{"formula": "pyrochlore In2Ge2O7", "xc": "r2SCAN meta-GGA", "lattice thermal conductivity along the a axis at 300 K from the Boltzmann transport equation with r2SCAN [W/(m K)]": 2.54, "phonon thermal conductivity along b at 300 K from r²SCAN Boltzmann transport calculations [W/(m K)]": 2.54, "κ_L,c(300 K) from DFT (r2SCAN) + phonon BTE [W/(m K)]": 2.54, "phonon mean-free-path at a normalised accumulated thermal conductivity of 0.5 at 300 K (Peierls–Boltzmann equation, r²SCAN) [nm]": 4.3, "average lattice thermal conductivity κ_L at 300 K without isotope scattering (Boltzmann transport equation, r2SCAN) [W/(m K)]": 2.55, "relative weight of four-phonon processes in the scattering of heat-conducting phonons at 300 K (r2SCAN Boltzmann transport) [%]": 22.4}
{"formula": "orthorhombic Sr3GeBr2", "sg": "Immm", "xc": "r2SCAN meta-GGA", "lattice thermal conductivity along the a axis at 300 K from the Boltzmann transport equation with r2SCAN [W/(m K)]": 1.36, "phonon thermal conductivity along b at 300 K from r²SCAN Boltzmann transport calculations [W/(m K)]": 2.21, "κ_L,c(300 K) from DFT (r2SCAN) + phonon BTE [W/(m K)]": 0.63, "phonon mean-free-path at a normalised accumulated thermal conductivity of 0.5 at 300 K (Peierls–Boltzmann equation, r²SCAN) [nm]": 11.2, "average lattice thermal conductivity κ_L at 300 K without isotope scattering (Boltzmann transport equation, r2SCAN) [W/(m K)]": 1.42, "relative weight of four-phonon processes in the scattering of heat-conducting phonons at 300 K (r2SCAN Boltzmann transport) [%]": 28.4}
{"formula": "CrAsS3", "sg": "P-1", "xc": "r2SCAN+rVV10", "remark": "without scattering by spins", "lattice thermal conductivity along the a axis at 300 K from the Boltzmann transport equation with r2SCAN [W/(m K)]": 7.11, "phonon thermal conductivity along b at 300 K from r²SCAN Boltzmann transport calculations [W/(m K)]": 7.64, "κ_L,c(300 K) from DFT (r2SCAN) + phonon BTE [W/(m K)]": 2.85, "average lattice thermal conductivity κ_L at 300 K without isotope scattering (Boltzmann transport equation, r2SCAN) [W/(m K)]": 5.40, "r2SCAN Boltzmann-transport lattice thermal conductivity κ_l along the best-conducting direction at 300 K [W/(m K)]": 7.73}
{"formula": "monoclinic LaBiS3", "sg": "P2_1/m", "xc": "r2SCAN+rVV10", "lattice thermal conductivity along the a axis at 300 K from the Boltzmann transport equation with r2SCAN [W/(m K)]": 1.39, "phonon thermal conductivity along b at 300 K from r²SCAN Boltzmann transport calculations [W/(m K)]": 2.73, "κ_L,c(300 K) from DFT (r2SCAN) + phonon BTE [W/(m K)]": 1.86, "phonon mean-free-path at a normalised accumulated thermal conductivity of 0.5 at 300 K (Peierls–Boltzmann equation, r²SCAN) [nm]": 19.5, "average lattice thermal conductivity κ_L at 300 K without isotope scattering (Boltzmann transport equation, r2SCAN) [W/(m K)]": 1.99, "relative weight of four-phonon processes in the scattering of heat-conducting phonons at 300 K (r2SCAN Boltzmann transport) [%]": 7.9}
{"formula": "tetragonal CuGa2AsSe2", "sg": "I-4m2", "xc": "r2SCAN meta-GGA", "lattice thermal conductivity along the a axis at 300 K from the Boltzmann transport equation with r2SCAN [W/(m K)]": 10.72, "phonon thermal conductivity along b at 300 K from r²SCAN Boltzmann transport calculations [W/(m K)]": 10.72, "κ_L,c(300 K) from DFT (r2SCAN) + phonon BTE [W/(m K)]": 7.19, "phonon mean-free-path at a normalised accumulated thermal conductivity of 0.5 at 300 K (Peierls–Boltzmann equation, r²SCAN) [nm]": 123.4, "average lattice thermal conductivity κ_L at 300 K without isotope scattering (Boltzmann transport equation, r2SCAN) [W/(m K)]": 9.67, "relative weight of four-phonon processes in the scattering of heat-conducting phonons at 300 K (r2SCAN Boltzmann transport) [%]": 13.3}
{"formula": "thortveitite (Sc2Si2O7)", "sg": "C2/m", "xc": "r2SCAN meta-GGA", "lattice thermal conductivity along the a axis at 300 K from the Boltzmann transport equation with r2SCAN [W/(m K)]": 9.58, "phonon thermal conductivity along b at 300 K from r²SCAN Boltzmann transport calculations [W/(m K)]": 9.25, "κ_L,c(300 K) from DFT (r2SCAN) + phonon BTE [W/(m K)]": 10.27, "phonon mean-free-path at a normalised accumulated thermal conductivity of 0.5 at 300 K (Peierls–Boltzmann equation, r²SCAN) [nm]": 42.0, "average lattice thermal conductivity κ_L at 300 K without isotope scattering (Boltzmann transport equation, r2SCAN) [W/(m K)]": 9.67, "relative weight of four-phonon processes in the scattering of heat-conducting phonons at 300 K (r2SCAN Boltzmann transport) [%]": 15.3, "experimental value": "thermal conductivity 9.3 W/(m K) (polycrystal, 295 K, steady-state thermoreflectance)"}
{"formula": "tetragonal AgZn2InS4", "sg": "I-42m", "xc": "r2SCAN meta-GGA", "lattice thermal conductivity along the a axis at 300 K from the Boltzmann transport equation with r2SCAN [W/(m K)]": 3.86, "phonon thermal conductivity along b at 300 K from r²SCAN Boltzmann transport calculations [W/(m K)]": 3.86, "κ_L,c(300 K) from DFT (r2SCAN) + phonon BTE [W/(m K)]": 3.51, "phonon mean-free-path at a normalised accumulated thermal conductivity of 0.5 at 300 K (Peierls–Boltzmann equation, r²SCAN) [nm]": 58.2, "average lattice thermal conductivity κ_L at 300 K without isotope scattering (Boltzmann transport equation, r2SCAN) [W/(m K)]": 3.79, "relative weight of four-phonon processes in the scattering of heat-conducting phonons at 300 K (r2SCAN Boltzmann transport) [%]": 26.6}
{"formula": "orthorhombic CsHoZnTe3", "sg": "Cmcm", "xc": "r2SCAN meta-GGA", "lattice thermal conductivity along the a axis at 300 K from the Boltzmann transport equation with r2SCAN [W/(m K)]": 1.48, "phonon thermal conductivity along b at 300 K from r²SCAN Boltzmann transport calculations [W/(m K)]": 0.35, "κ_L,c(300 K) from DFT (r2SCAN) + phonon BTE [W/(m K)]": 0.85, "phonon mean-free-path at a normalised accumulated thermal conductivity of 0.5 at 300 K (Peierls–Boltzmann equation, r²SCAN) [nm]": 12.5, "average lattice thermal conductivity κ_L at 300 K without isotope scattering (Boltzmann transport equation, r2SCAN) [W/(m K)]": 0.90, "relative weight of four-phonon processes in the scattering of heat-conducting phonons at 300 K (r2SCAN Boltzmann transport) [%]": 14.8}
{"formula": "tetragonal AgCd2AlS4", "sg": "I-42m", "xc": "r2SCAN+rVV10", "lattice thermal conductivity along the a axis at 300 K from the Boltzmann transport equation with r2SCAN [W/(m K)]": 2.01, "phonon thermal conductivity along b at 300 K from r²SCAN Boltzmann transport calculations [W/(m K)]": 2.01, "κ_L,c(300 K) from DFT (r2SCAN) + phonon BTE [W/(m K)]": 1.89, "phonon mean-free-path at a normalised accumulated thermal conductivity of 0.5 at 300 K (Peierls–Boltzmann equation, r²SCAN) [nm]": 63.3, "average lattice thermal conductivity κ_L at 300 K without isotope scattering (Boltzmann transport equation, r2SCAN) [W/(m K)]": 1.98, "relative weight of four-phonon processes in the scattering of heat-conducting phonons at 300 K (r2SCAN Boltzmann transport) [%]": 32.2}
{"formula": "TiGeO4", "sg": "Cmmm", "xc": "r2SCAN meta-GGA", "lattice thermal conductivity along the a axis at 300 K from the Boltzmann transport equation with r2SCAN [W/(m K)]": 12.69, "phonon thermal conductivity along b at 300 K from r²SCAN Boltzmann transport calculations [W/(m K)]": 16.23, "κ_L,c(300 K) from DFT (r2SCAN) + phonon BTE [W/(m K)]": 27.62, "phonon mean-free-path at a normalised accumulated thermal conductivity of 0.5 at 300 K (Peierls–Boltzmann equation, r²SCAN) [nm]": 22.9, "average lattice thermal conductivity κ_L at 300 K without isotope scattering (Boltzmann transport equation, r2SCAN) [W/(m K)]": 19.15, "relative weight of four-phonon processes in the scattering of heat-conducting phonons at 300 K (r2SCAN Boltzmann transport) [%]": 6.8}
{"formula": "chalcopyrite LiGaTe2", "xc": "r2SCAN+rVV10", "lattice thermal conductivity along the a axis at 300 K from the Boltzmann transport equation with r2SCAN [W/(m K)]": 5.30, "phonon thermal conductivity along b at 300 K from r²SCAN Boltzmann transport calculations [W/(m K)]": 5.30, "κ_L,c(300 K) from DFT (r2SCAN) + phonon BTE [W/(m K)]": 7.20, "phonon mean-free-path at a normalised accumulated thermal conductivity of 0.5 at 300 K (Peierls–Boltzmann equation, r²SCAN) [nm]": 105.5, "average lattice thermal conductivity κ_L at 300 K without isotope scattering (Boltzmann transport equation, r2SCAN) [W/(m K)]": 6.11, "relative weight of four-phonon processes in the scattering of heat-conducting phonons at 300 K (r2SCAN Boltzmann transport) [%]": 19.3}
{"formula": "HgIn2O4", "sg": "Fd-3m", "xc": "r2SCAN meta-GGA", "lattice thermal conductivity along the a axis at 300 K from the Boltzmann transport equation with r2SCAN [W/(m K)]": 4.29, "phonon thermal conductivity along b at 300 K from r²SCAN Boltzmann transport calculations [W/(m K)]": 4.29, "κ_L,c(300 K) from DFT (r2SCAN) + phonon BTE [W/(m K)]": 4.29, "phonon mean-free-path at a normalised accumulated thermal conductivity of 0.5 at 300 K (Peierls–Boltzmann equation, r²SCAN) [nm]": 8.3, "average lattice thermal conductivity κ_L at 300 K without isotope scattering (Boltzmann transport equation, r2SCAN) [W/(m K)]": 4.29, "relative weight of four-phonon processes in the scattering of heat-conducting phonons at 300 K (r2SCAN Boltzmann transport) [%]": 8.6}
{"formula": "LiCaAl3N4", "sg": "I41/a", "xc": "r2SCAN meta-GGA", "lattice thermal conductivity along the a axis at 300 K from the Boltzmann transport equation with r2SCAN [W/(m K)]": 3.58, "phonon thermal conductivity along b at 300 K from r²SCAN Boltzmann transport calculations [W/(m K)]": 3.58, "κ_L,c(300 K) from DFT (r2SCAN) + phonon BTE [W/(m K)]": 4.94, "phonon mean-free-path at a normalised accumulated thermal conductivity of 0.5 at 300 K (Peierls–Boltzmann equation, r²SCAN) [nm]": 12.3, "average lattice thermal conductivity κ_L at 300 K without isotope scattering (Boltzmann transport equation, r2SCAN) [W/(m K)]": 4.08, "relative weight of four-phonon processes in the scattering of heat-conducting phonons at 300 K (r2SCAN Boltzmann transport) [%]": 13.4}
{"formula": "rhombohedral Mg4TeSe3", "sg": "R3m", "xc": "r2SCAN+rVV10", "lattice thermal conductivity along the a axis at 300 K from the Boltzmann transport equation with r2SCAN [W/(m K)]": 13.27, "phonon thermal conductivity along b at 300 K from r²SCAN Boltzmann transport calculations [W/(m K)]": 13.27, "κ_L,c(300 K) from DFT (r2SCAN) + phonon BTE [W/(m K)]": 8.16, "phonon mean-free-path at a normalised accumulated thermal conductivity of 0.5 at 300 K (Peierls–Boltzmann equation, r²SCAN) [nm]": 63.7, "average lattice thermal conductivity κ_L at 300 K without isotope scattering (Boltzmann transport equation, r2SCAN) [W/(m K)]": 12.38, "relative weight of four-phonon processes in the scattering of heat-conducting phonons at 300 K (r2SCAN Boltzmann transport) [%]": 17.1}
{"formula": "triclinic CaAs2P", "sg": "P-1", "xc": "r2SCAN meta-GGA", "remark": "without scattering by electrons", "lattice thermal conductivity along the a axis at 300 K from the Boltzmann transport equation with r2SCAN [W/(m K)]": 2.60, "phonon thermal conductivity along b at 300 K from r²SCAN Boltzmann transport calculations [W/(m K)]": 3.18, "κ_L,c(300 K) from DFT (r2SCAN) + phonon BTE [W/(m K)]": 4.33, "average lattice thermal conductivity κ_L at 300 K without isotope scattering (Boltzmann transport equation, r2SCAN) [W/(m K)]": 3.29, "r2SCAN Boltzmann-transport lattice thermal conductivity κ_l along the best-conducting direction at 300 K [W/(m K)]": 4.38}
{"formula": "trigonal Th2N2S", "sg": "P-3m1", "xc": "r2SCAN+rVV10", "lattice thermal conductivity along the a axis at 300 K from the Boltzmann transport equation with r2SCAN [W/(m K)]": 23.32, "phonon thermal conductivity along b at 300 K from r²SCAN Boltzmann transport calculations [W/(m K)]": 23.32, "κ_L,c(300 K) from DFT (r2SCAN) + phonon BTE [W/(m K)]": 12.60, "phonon mean-free-path at a normalised accumulated thermal conductivity of 0.5 at 300 K (Peierls–Boltzmann equation, r²SCAN) [nm]": 84.0, "average lattice thermal conductivity κ_L at 300 K without isotope scattering (Boltzmann transport equation, r2SCAN) [W/(m K)]": 19.78, "relative weight of four-phonon processes in the scattering of heat-conducting phonons at 300 K (r2SCAN Boltzmann transport) [%]": 4.2}
{"formula": "rhombohedral Mg4Se3S", "sg": "R3m", "xc": "r2SCAN+rVV10", "lattice thermal conductivity along the a axis at 300 K from the Boltzmann transport equation with r2SCAN [W/(m K)]": 18.17, "phonon thermal conductivity along b at 300 K from r²SCAN Boltzmann transport calculations [W/(m K)]": 18.17, "κ_L,c(300 K) from DFT (r2SCAN) + phonon BTE [W/(m K)]": 12.16, "phonon mean-free-path at a normalised accumulated thermal conductivity of 0.5 at 300 K (Peierls–Boltzmann equation, r²SCAN) [nm]": 72.7, "average lattice thermal conductivity κ_L at 300 K without isotope scattering (Boltzmann transport equation, r2SCAN) [W/(m K)]": 17.29, "relative weight of four-phonon processes in the scattering of heat-conducting phonons at 300 K (r2SCAN Boltzmann transport) [%]": 14.4}
{"formula": "monoclinic KCuZrTe3", "sg": "P2_1/m", "xc": "r2SCAN meta-GGA", "lattice thermal conductivity along the a axis at 300 K from the Boltzmann transport equation with r2SCAN [W/(m K)]": 0.38, "phonon thermal conductivity along b at 300 K from r²SCAN Boltzmann transport calculations [W/(m K)]": 1.32, "κ_L,c(300 K) from DFT (r2SCAN) + phonon BTE [W/(m K)]": 0.55, "phonon mean-free-path at a normalised accumulated thermal conductivity of 0.5 at 300 K (Peierls–Boltzmann equation, r²SCAN) [nm]": 6.9, "average lattice thermal conductivity κ_L at 300 K without isotope scattering (Boltzmann transport equation, r2SCAN) [W/(m K)]": 0.79, "relative weight of four-phonon processes in the scattering of heat-conducting phonons at 300 K (r2SCAN Boltzmann transport) [%]": 26.9}
{"formula": "NdSiBO5", "sg": "P31", "xc": "r2SCAN meta-GGA", "lattice thermal conductivity along the a axis at 300 K from the Boltzmann transport equation with r2SCAN [W/(m K)]": 3.78, "phonon thermal conductivity along b at 300 K from r²SCAN Boltzmann transport calculations [W/(m K)]": 3.78, "κ_L,c(300 K) from DFT (r2SCAN) + phonon BTE [W/(m K)]": 6.12, "phonon mean-free-path at a normalised accumulated thermal conductivity of 0.5 at 300 K (Peierls–Boltzmann equation, r²SCAN) [nm]": 51.7, "average lattice thermal conductivity κ_L at 300 K without isotope scattering (Boltzmann transport equation, r2SCAN) [W/(m K)]": 4.61, "relative weight of four-phonon processes in the scattering of heat-conducting phonons at 300 K (r2SCAN Boltzmann transport) [%]": 5.1}
{"formula": "tetragonal Ga2CS", "sg": "I-42d", "xc": "r2SCAN meta-GGA", "lattice thermal conductivity along the a axis at 300 K from the Boltzmann transport equation with r2SCAN [W/(m K)]": 21.09, "phonon thermal conductivity along b at 300 K from r²SCAN Boltzmann transport calculations [W/(m K)]": 21.09, "κ_L,c(300 K) from DFT (r2SCAN) + phonon BTE [W/(m K)]": 29.19, "phonon mean-free-path at a normalised accumulated thermal conductivity of 0.5 at 300 K (Peierls–Boltzmann equation, r²SCAN) [nm]": 201.4, "average lattice thermal conductivity κ_L at 300 K without isotope scattering (Boltzmann transport equation, r2SCAN) [W/(m K)]": 24.45, "relative weight of four-phonon processes in the scattering of heat-conducting phonons at 300 K (r2SCAN Boltzmann transport) [%]": 4.4}
{"formula": "trigonal YGaTeO6", "sg": "P-31c", "xc": "r2SCAN meta-GGA", "lattice thermal conductivity along the a axis at 300 K from the Boltzmann transport equation with r2SCAN [W/(m K)]": 11.61, "phonon thermal conductivity along b at 300 K from r²SCAN Boltzmann transport calculations [W/(m K)]": 11.61, "κ_L,c(300 K) from DFT (r2SCAN) + phonon BTE [W/(m K)]": 9.16, "phonon mean-free-path at a normalised accumulated thermal conductivity of 0.5 at 300 K (Peierls–Boltzmann equation, r²SCAN) [nm]": 54.3, "average lattice thermal conductivity κ_L at 300 K without isotope scattering (Boltzmann transport equation, r2SCAN) [W/(m K)]": 10.88, "relative weight of four-phonon processes in the scattering of heat-conducting phonons at 300 K (r2SCAN Boltzmann transport) [%]": 2.7}
{"formula": "Ba5Al6O14", "sg": "Cmc21", "xc": "r2SCAN meta-GGA", "lattice thermal conductivity along the a axis at 300 K from the Boltzmann transport equation with r2SCAN [W/(m K)]": 2.94, "phonon thermal conductivity along b at 300 K from r²SCAN Boltzmann transport calculations [W/(m K)]": 3.50, "κ_L,c(300 K) from DFT (r2SCAN) + phonon BTE [W/(m K)]": 2.51, "phonon mean-free-path at a normalised accumulated thermal conductivity of 0.5 at 300 K (Peierls–Boltzmann equation, r²SCAN) [nm]": 49.9, "average lattice thermal conductivity κ_L at 300 K without isotope scattering (Boltzmann transport equation, r2SCAN) [W/(m K)]": 2.99, "relative weight of four-phonon processes in the scattering of heat-conducting phonons at 300 K (r2SCAN Boltzmann transport) [%]": 6.0}
{"formula": "Au2InGaO4", "sg": "P-3m1", "xc": "r2SCAN meta-GGA", "lattice thermal conductivity along the a axis at 300 K from the Boltzmann transport equation with r2SCAN [W/(m K)]": 11.90, "phonon thermal conductivity along b at 300 K from r²SCAN Boltzmann transport calculations [W/(m K)]": 11.90, "κ_L,c(300 K) from DFT (r2SCAN) + phonon BTE [W/(m K)]": 21.45, "phonon mean-free-path at a normalised accumulated thermal conductivity of 0.5 at 300 K (Peierls–Boltzmann equation, r²SCAN) [nm]": 59.0, "average lattice thermal conductivity κ_L at 300 K without isotope scattering (Boltzmann transport equation, r2SCAN) [W/(m K)]": 15.11, "relative weight of four-phonon processes in the scattering of heat-conducting phonons at 300 K (r2SCAN Boltzmann transport) [%]": 12.3}
{"formula": "orthorhombic Mg3WN4", "sg": "Pmn2_1", "xc": "r2SCAN meta-GGA", "lattice thermal conductivity along the a axis at 300 K from the Boltzmann transport equation with r2SCAN [W/(m K)]": 38.32, "phonon thermal conductivity along b at 300 K from r²SCAN Boltzmann transport calculations [W/(m K)]": 31.25, "κ_L,c(300 K) from DFT (r2SCAN) + phonon BTE [W/(m K)]": 40.50, "phonon mean-free-path at a normalised accumulated thermal conductivity of 0.5 at 300 K (Peierls–Boltzmann equation, r²SCAN) [nm]": 202.6, "average lattice thermal conductivity κ_L at 300 K without isotope scattering (Boltzmann transport equation, r2SCAN) [W/(m K)]": 38.14, "relative weight of four-phonon processes in the scattering of heat-conducting phonons at 300 K (r2SCAN Boltzmann transport) [%]": 2.2}